- KNaSnSi3As6 (C2/c), temperature: 300: Boltzmann equation in PET-MAD, on a structure that the potential relaxed and DFT didn't mean lattice thermal conductivity at 300 K by the Boltzmann equation in a learned potential 0.77 W/(m K), lattice thermal conductivity in its best direction at 300 K by the Boltzmann equation in a learned potential 0.99 W/(m K), lattice thermal conductivity in its worst direction at 300 K by the Boltzmann equation in a learned potential 0.39 W/(m K), ratio of the best direction's lattice thermal conductivity to the worst's at 300 K by the Boltzmann equation in a learned potential 2.53, mean lattice thermal conductivity with one isotope of each element at 300 K by the Boltzmann equation in a learned potential 0.79 W/(m K), mean width of the phonons, as a share of their frequency, at 300 K by the Boltzmann equation in a learned potential 2.44 %
- ScWC2 (R-3m, #166), spin-orbit: if heavy: Eliashberg theory (on r2SCAN's linear response, with PBEsol's spin-orbit correction) superconducting temperature by isotropic Eliashberg theory 17.2 K, superconducting temperature by anisotropic Eliashberg theory in r2SCAN, with any correction for spin-orbit coupling 18.3 K, electron-phonon coupling λ 1.60, logarithmic mean energy of the phonons that couple in r2SCAN, with any correction for spin-orbit coupling 12.8 meV, Sommerfeld coefficient γ in r2SCAN, with any correction for spin-orbit coupling 10.22 mJ/(mol K²), London penetration depth without defects in r2SCAN, with any correction for spin-orbit coupling 61 nm
- AlNbO4 (I41md, #109): DFT (r2SCAN) formation energy -3.0 eV per atom
- Ti4Ta2C5 (C2/m, #12): anisotropic Eliashberg theory in r2SCAN superconducting temperature by anisotropic Eliashberg theory in r2SCAN 0.0 K
- Ag4Zn (P213): r2SCAN, Reuss's bound at 300 K Reuss bulk modulus at 300 K by r2SCAN 91.8 GPa
- Th2Hf2P2O5 (I4/mmm): DFT (r2SCAN) density 8.24 g/cm³, energy above competing phases 109 meV/atom, cohesive energy 7.24 eV/atom
- Ag10In6P7 (P-4m2, #115): DFT (r2SCAN) bulk modulus 75 GPa
- CuBe3AlO5 (P63mc): hybrid DFT (HSE06) calculated least direct gap 3.78 eV
- Y3BiMgSe3 (P4/mmm, #123): r2SCAN+rVV10 formation energy -1.6 eV per atom
- Ca2HBr2F (P-4m2, #115): hybrid DFT (HSE06) calculated least direct gap 5.39 eV, calculated band gap with spin-orbit coupling 5.35 eV
- Y4CuSb4 (Pnma, #62), spin-unpolarized: DFT (r2SCAN) density 6.11 g/cm³, cohesive energy 4.59 eV/atom, states at Fermi level 0.242 per eV per atom
- BiAuTe (C2/c, #15): hybrid DFT (HSE06) calculated least direct gap 0.64 eV
- TmMgAgSb2 (P3m1, #156): r2SCAN+rVV10 density 7.07 g/cm³, energy above competing phases 30 meV/atom
- Cs2HgSnTe4 (Fddd, #70): DD-r2SCANH with spin-orbit coupling excess of the least direct gap over the band gap by DD-r2SCANH 0.00 eV
- Li2MgNb4Ru4Ge4 (P-42m), temperature: 300: DFT (r2SCAN) lattice thermal conductivity in its best direction at 300 K by the Boltzmann equation in r2SCAN 14.09 W/(m K), mean lattice thermal conductivity with one isotope of each element at 300 K by the Boltzmann equation in r2SCAN 13.95 W/(m K), share of the heat-carrying phonons' scattering that is by four-phonon collisions at 300 K by the Boltzmann equation in r2SCAN 4.1 %, free path beyond which half of the heat is carried at 300 K by the Boltzmann equation in r2SCAN 47.8 nm, lattice thermal conductivity along a at 300 K by the Boltzmann equation in r2SCAN 12.66 W/(m K), lattice thermal conductivity along b at 300 K by the Boltzmann equation in r2SCAN 12.66 W/(m K)
- PbC2N2H7I2Br (P1): optB86b-vdW formation energy -0.4 eV per atom
- Ge4SiO4Te2S4 (I-4, #82), gap: HSE06, wavelength: 193, period: 100, width: 30, height: 150: r2SCAN with the gap of HSE06, with independent particles film's refractive index n at 193 nm 2.20, film's extinction coefficient k at 193 nm 0.87
- TaSbO4 (Pna21, #33): hybrid DFT (HSE06) calculated band gap 4.2 eV [experimental value: band gap = 3.7 eV (powder, diffuse reflectance)]
- BaSe3 (P-421m, #113): r2SCAN+rVV10 bulk modulus 37 GPa
- MnCo2Ga4 (P4/mmm), (100) surface: DFT (r2SCAN) surface energy 1.5 J/m²
- SiC (P-3m1, #164): hybrid DFT (HSE06) calculated least direct gap 2.83 eV [experimental value: SiC (cubic, F-43m): smallest direct gap = 6.0 eV (300 K)]
- Pd2AgSi3Sb2P6 (I-42m, #121): DFT-PBEsol bulk modulus 97 GPa
- GaAsHI (P3m1, #156): r2SCAN+rVV10 with independent particles and HSE06's gap, at long wavelengths long-wave birefringence by independent particles 0.187, long-wave refractive index by independent particles 2.52
- MnTi3Cl8 (P-3m1, #164): r2SCAN+U+rVV10 shear modulus 12 GPa, Young's modulus 31 GPa
- CuGaGe2P4 (P-42m, #111), temperature: 300: r2SCAN+rVV10 lattice thermal conductivity in its best direction at 300 K by the Boltzmann equation in r2SCAN 61.38 W/(m K), mean lattice thermal conductivity with one isotope of each element at 300 K by the Boltzmann equation in r2SCAN 66.62 W/(m K), share of the heat-carrying phonons' scattering that is by four-phonon collisions at 300 K by the Boltzmann equation in r2SCAN 11.0 %, free path beyond which half of the heat is carried at 300 K by the Boltzmann equation in r2SCAN 416.2 nm, lattice thermal conductivity along a at 300 K by the Boltzmann equation in r2SCAN 61.38 W/(m K), lattice thermal conductivity along b at 300 K by the Boltzmann equation in r2SCAN 61.38 W/(m K)
- Ba2Bi3 (I-43d, #220): DFT (r2SCAN) mean ε2 of the transitions between bands from 800 to 2500 nm 14.0, mean absorption of a small sphere in water from 700 to 1350 nm 9.6 μm² per μm³, mean absorption of a small sphere in water from 400 to 700 nm 18.6 μm² per μm³
- kesterite Ag2ZnSnTe4, temperature: 300: Boltzmann equation in PET-MAD, on a structure that the potential relaxed and DFT didn't share of the lattice thermal conductivity that is tunnelling between modes at 300 K by the Boltzmann equation in a learned potential 3.95 %, share of the heat-carrying phonons' scattering that is by four-phonon collisions at 300 K by the Boltzmann equation in a learned potential 20.9 %, free path beyond which half of the heat is carried at 300 K by the Boltzmann equation in a learned potential 96.2 nm, lattice thermal conductivity along a at 300 K by the Boltzmann equation in a learned potential 1.94 W/(m K), lattice thermal conductivity along b at 300 K by the Boltzmann equation in a learned potential 1.94 W/(m K), lattice thermal conductivity along c at 300 K by the Boltzmann equation in a learned potential 1.91 W/(m K)
- rocksalt NaF (Fm-3m, #225): DFT (r2SCAN) formation energy -3.0 eV per atom [experimental value: formation enthalpy = -575 kJ/mol, or -2.98 eV/atom (298 K)]
- KNa2CaFe2(PO4)3 (C2/c, #15): r2SCAN+U net magnetic moment 0.0 μB per atom
- LuS2 (P21/c), (201) surface: r2SCAN+rVV10 surface energy 0.9 J/m²
- Rb2MgBr4 (I4/mmm): r2SCAN+rVV10 net magnetic moment 0.0 μB per atom
- Cr3O8 (Cmmm, #65): DFT (r2SCAN) (remark: the magnetic order is undecided) largest atomic moment 0.14 μB, magnetisation 0.02 T, size of the spin polarisation at Fermi level 3 %, lead of parallel spins over the best other order 2 meV per magnetic atom